Computed values

TM predicts that the tetragonal Mo-Rh-Zn compound MoRh₂Zn(110) surface in P4/mmm (3.9 Å thick layer) has a calculated E_gap of 0.0 eV. hybrid DFT (HSE06) gives the (100) facet of tetragonal zirconium gallium selenide (ZrGaSe) in P4/nmm (7.3 Å thick layer) a calculated E_gap of 0.0 eV. DFT (r2SCAN) predicts that monoclinic Mg-Rh-Zn compound MgRh₂Zn₃ in P2₁/m has a calculated E_gap of 0.0 eV. HSE06+D3(BJ) predicts that a 2D slab of monoclinic hafnium tin selenide (Hf₂Sn₃Se₁₀) in C2/m (2-layer slab) (remark: doubtful) has a calculated E_gap of 0.4 eV. DFT (r2SCAN) gives the orthorhombic Zr₂BN(001) surface in Cmcm (12.7 Å thick layer) a calculated E_gap of 0.0 eV. DFT (LDA) gives hexagonal Zr-Mn-Pb compound Zr₆MnPb₂ in P6̄2m a calculated E_gap of 0.0 eV. DFT-PBEsol predicts that the (11-20) surface of RhPt3 in R-3m (4.1 Å film) has a calculated E_gap of 0.0 eV. DFT (r2SCAN) predicts that the orthorhombic Sr₃SeTe₂(001) surface in Immm (13.8 Å thick layer) has a calculated E_gap of 1.9 eV. MS-PBEl gives orthorhombic Ir-Rh-Pt-Al compound IrRh₅Pt₂Al₈ in Fmmm a calculated E_gap of 0.0 eV. HISS gives the (110) facet of tetragonal manganese bismuth oxide (MnBiO₄) in I4₁/amd (5.1 Å thick layer) a calculated E_gap of 2.3 eV. SOGGA gives a 2D slab of monoclinic B₂S₂O₉ in C2 (1 monolayer) a calculated E_gap of 7.4 eV. HISS+SOC predicts that RbAg3Te2 in C2/m has a calculated E_gap of 1.1 eV. HSE12s predicts that the (001) facet of monoclinic potassium nitrite (KNO₂) in P2₁/c (13.4 Å thick layer) has a calculated E_gap of 4.9 eV. In experiments on bulk BaF2 (fluorite, Fm-3m), the band gap is 10.59 eV (low temperature). DFT-PBEsol predicts that the cubic barium fluoride(110) surface (4.3 Å thick layer) has a calculated E_gap of 6.0 eV. hybrid DFT (HSE06) gives the trigonal Y₃PTe₂(101̄0) surface in P3̄m1 (7.1 Å thick layer) a calculated E_gap of 0.0 eV. In the lab, SiSbTe3 (R-3) shows a band gap of 0.6 eV (powder, optical absorption edge). r2SCAN+rVV10 predicts that rhombohedral SiSbTe₃ in R3̄ has a calculated E_gap of 0.7 eV. In experiments on bulk SnSe2 (P-3m1), the band gap is 1.05 eV (approximate value). PBEsol+D3(BJ) gives a 2D slab of rhombohedral tin(IV) selenide (SnSe₂) in R3̄m (5-layer slab) a calculated E_gap of 0.5 eV. PBEsol+DMFT predicts that RhSb2 in P21/c has a calculated E_gap of 0.0 eV. hybrid DFT (HSE06) predicts that the (100) surface of Fe2Pt2Pd5 in C2/m (8.2 Å film) has a calculated E_gap of 0.0 eV. r2SCAN+D3(BJ) gives a 2D slab of monoclinic ZrTeSe₄ in C2/m (2-layer slab) a calculated E_gap of 1.0 eV. hybrid DFT (HSE06) gives the rhombohedral Rh-Pt compound RhPt(101̄1) surface in R3̄m (9.4 Å thick layer) a calculated E_gap of 0.0 eV. hybrid DFT (HSE06) predicts that the orthorhombic Au-Cu-Zn compound AuCuZn₂(100) surface in Pmmn (11.0 Å thick layer) has a calculated E_gap of 0.0 eV. r2SCAN+SOC predicts that the (101̄1) facet of rhombohedral lithium calcium silver phosphide (Li₂CaAg₂P₂) in R3̄m (10.9 Å thick layer) has a calculated E_gap of 0.6 eV. vdW-DF2 gives tetragonal Na₄Ba₄Se₃SF₄ in I4mm a calculated E_gap of 3.0 eV. HISS predicts that Sr5N2S2 in C2/m has a calculated E_gap of 2.0 eV. LC-ωPBE gives monoclinic RuSbS in P2₁ a calculated E_gap of 6.1 eV. hybrid DFT (HSE06) predicts that the (010) facet of orthorhombic palladium telluride (Pd₃Te₂) in Ibam (5.5 Å thick layer) has a calculated E_gap of 0.0 eV. Experimentally, PbHfO3 (perovskite, Pbam) has a band gap of 3.4 eV (optical measurement). DFT (r2SCAN) gives monoclinic lead hafnate (PbHfO₃) in P2₁/m a calculated E_gap of 2.8 eV. DFT (LDA) gives a (100)-oriented film of barium gallium aluminum telluride (BaGaAlTe₄) (≈8-Å-thick layer with the outermost Te substituted by Se, indices in the ordered crystal's lattice basis) a calculated E_gap of 1.9 eV. optPBE-vdW predicts that the (110) surface of HfTiMoNi in P4mm (11.2 Å film) has a calculated E_gap of 0.0 eV. ωB97X gives trigonal LiCsTeCl₆ in P312 a calculated E_gap of 8.3 eV. Measurements on Mg3La (Fm-3m) find a band gap of 0 eV (a metal, no gap). hybrid DFT (HSE06) predicts that hexagonal Mg-La compound Mg₃La in P6₃/mmc has a calculated E_gap of 0.0 eV.